First-principles data

Q: What does WC give for KCdP in P4/nmm, #129?
A: The m$_e$* is 0.11 m_e.

Q: What does LDA give for A15 Mo3Ge in Pm-3n?
A: The volume per atom is 14.5 A^3/atom.

Task: estimate the r²SCAN result for RuCu in P-6m2, #187 (on the lattice of RuIr).
Answer: electronic DOS in a window of about ±0.2 eV centered on the Fermi energy 1.362 states/eV per atom and mean carrier speed at the Fermi energy 3.399 10⁵ m/s

Task: estimate the PET-OMAD-S (machine-learned potential) result for ordered Na$_{0.5}$Li$_{0.5}$Cl in P4/mmm, #123.
Answer: volume per atom 19.4 A^3/atom

Task: estimate the GFN1-xTB (tight binding) result for Ga2PAs in R-3m (on the lattice of Al2PAs).
Answer: Voigt–Reuss–Hill shear modulus 41.58 GPa, VRH Young's modulus 112.2 GPa, C$_{11}$ 177.8 GPa, C$_{12}$ 90.62 GPa, C$_{13}$ 104.3 GPa and C$_{33}$ 159.2 GPa

Q: What does PET-OMAD-S (machine-learned potential) give for BeZn$_3$Te$_4$ in P-43m, #215?
A: The bulk elastic modulus is 52 GPa.

Q: What does PET-OMAD-S (machine-learned potential) give for ordered BaMg$_2$Sb$_{1.5}$As$_{0.5}$ in Cm, #8?
A: The volume per atom is 30.3 A^3/atom.

Q: What does PBEsol give for Li$_4$HI$_3$ in Pm-3m, #221?
A: The mass per unit volume is 3.666 g cm⁻³, the mean NN distance is 2.851 angstrom, the unit-cell parameter a is 5.703 angstrom, the mean nearest-neighbour (NN) distance of hydrogen for a coordination number of 6 is 2.851 angstrom and the mean nearest-neighbour (NN) distance of iodine for a coordination number of 6 is 2.851 angstrom.

Experiment gives Na3Sb (hexagonal, Na3As type, P63/mmc) a band gap of 1.1 eV (n-type).
Task: estimate the LDA result for hexagonal Na$_3$Sb (-1% biaxial strain in the (0001) plane).
Answer: computed smallest valence-to-conduction band gap at the same k-point 0.521 eV

Q: What does rSCAN give for NaCl-type BaTe (-1.5% uniaxial strain along [110])?
A: The hole effective mass (harmonic mean over directions) is 0.406 m_e, the elastic strain energy is 1.197 meV/atom and the σ$_{uniaxial}$ (tensile > 0) is -0.565 GPa.

Q: What does LDA give for CdZnS2 in P-4m2 (on the lattice of CdZnSe2)?
A: The m$_e$* is 0.11 m_e.

In the lab, Os (P63/mmc) shows a shear modulus of 275.2 GPa (single crystal, Hill average of measured single-crystal constants), a Young's modulus of 675.2 GPa (single crystal, Hill average of measured single-crystal constants), a C11 of 749.5 GPa (single crystal, 300 K) and a C12 of 229.9 GPa (single crystal, 300 K).
Task: estimate the PBEsol result for hexagonal close-packed Os.
Answer: electronic DOS in a window of about ±0.2 eV centered on the Fermi energy 0.583 states/eV per atom, mean carrier speed at the Fermi energy 8.022 10⁵ m/s, Voigt–Reuss–Hill shear modulus 280.4 GPa, VRH Young's modulus 694.9 GPa, C$_{11}$ 802.6 GPa and C$_{12}$ 253.0 GPa

Q: What does PBEsol give for rock salt LiCl?
A: The max. Γ phonon freq. (computed cell) is 257.5 cm^-1.

Q: What does LDA give for OsAl in Pm-3m?
A: The electronic DOS in a window of about ±0.4 eV centered on the Fermi energy is 0.650 states/eV per atom.

Experiment gives LiF (Fm-3m) a highest zone-centre phonon of 305.2 cm⁻¹.
Q: What does PBEsol give for LiF (remark: without LO-TO splitting)?
A: The ω$_{max}$(Γ) is 315 cm^-1.

Q: What does r²SCAN give for ZrW$_3$N$_4$ in Pm-3m, #221?
A: The bulk elastic modulus is 344 GPa.

Measurements on unstrained BN (hexagonal, P63/mmc) find a band gap of 5.9 eV (direct).
Task: estimate the GW (G₀W₀@PBEsol) result for wurtzite BN (+1.6% biaxial strain in the (11-20) plane, other dimensions held).
Answer: computed VBM–CBM gap 6.67 eV

As measured, TiAl (phase not stated) has a resistivity of 48.5 μΩ cm (fused sample).
Q: What does PBEsol give for γ-TiAl?
A: The basal-plane resistivity due to electron-phonon scattering at 300 K is 16.65 μΩ cm, the c-axis electron-phonon resistivity at 300 K is 30.88 μΩ cm, the λ is 0.435 and the electron mean free path (EMFP) at 300 K is 5.133 nm.

Q: What does PBEsol give for NaBiTe2 in R-3m?
A: The ΔH$_f$ is -0.52 eV/atom.

Q: What does PBEsol give for ordered Sc$_{0.5}$In$_{0.5}$N in P3m1, #156 (-3% biaxial strain in the (0001) plane, other dimensions held)?
A: The computed smallest valence-to-conduction band gap at the same k-point is 1.670 eV.

Experiment gives unstrained Mg2Si (Fm-3m) a smallest direct gap of 2.17 eV (roughly, at 77 K, by reflectivity).
Q: What does RPBE give for antifluorite Mg$_2$Si (+3% uniaxial strain along [111], other dimensions held)?
A: The computed smallest valence-to-conduction band gap at the same k-point is 1.520 eV.

Task: estimate the PBEsol result for Re$_3$Os in Pm-3n, #223 (remark: without LO-TO splitting).
Answer: ω$_{max}$(Γ) 259 cm^-1

Task: estimate the PBEsol result for K$_2$CaC$_2$O$_6$ in R-3m, #166.
Answer: ΔH$_f$ -2.10 eV/atom

Q: What does PBEsol give for SrGaSnH in P3m1?
A: The C$_{33}$ is 53.34 GPa, the C$_{44}$ is 32.64 GPa, the Poisson's ratio ν$_H$ in the Hill approximation is 0.195, the polycrystalline longitudinal sound velocity is 4.058 km s⁻¹, the polycrystalline transverse sound velocity is 2.497 km s⁻¹ and the θ$_D$ from the mean sound velocity is 296.0 K.

In the lab, MgSiO3 (enstatite (orthopyroxene), Pbca) shows a density of 3204 kg/m³ (290 K).
Task: estimate the r²SCAN result for MgSiO$_3$ in R-3c, #167.
Answer: mass per unit volume 3.196 g cm⁻³, mean NN distance 1.682 angstrom, unit-cell parameter a 4.982 angstrom, lattice parameter c 14.56 angstrom and average of the 3 shortest interatomic distances from the Si site 1.580 angstrom

Q: What does LDA give for naquite (FeSi) (at 8 GPa)?
A: The volume per atom is 10.2 A^3/atom.

In experiments on Rb2Te (phase not stated), the band gap is 3.3 eV.
Task: estimate the WC result for antifluorite Rb2Te in Fm-3m.
Answer: computed VBM–CBM gap 1.98 eV

Q: What does r²SCAN give for L12 Pt$_3$Lu?
A: The ρ(300 K) is 15.5 μΩ cm.

Q: What does PBE give for VSe in P63/mmc (on the lattice of NiSe)?
A: The electronic DOS in a window of about ±0.2 eV centered on the Fermi energy is 0.992 states/eV per atom, the mean carrier speed at the Fermi energy is 2.939 10⁵ m/s, the spin polarisation in the vicinity of the Fermi level is 35.95 % and the highest spin magnetic moment among all atomic sites is 1.414 Bohr magnetons.

As measured, unstrained Na (bcc, Im-3m) has a resistivity of 4.6 μΩ cm (293 K).
Task: estimate the r²SCAN result for body-centered cubic Na (+6.75% shear strain between [110] and [001]).
Answer: ρ(300 K) 3.1 μΩ cm

Experiment gives AlN (P63mc) at ambient pressure a volume of 10.43 Å³/atom (diffraction).
Task: estimate the AM05 result for AlN (at 15 GPa).
Answer: volume per atom 9.8 A^3/atom

Task: estimate the LDA result for B$_4$PN$_3$ in P-43m, #215.
Answer: m$_e$* 0.35 m_e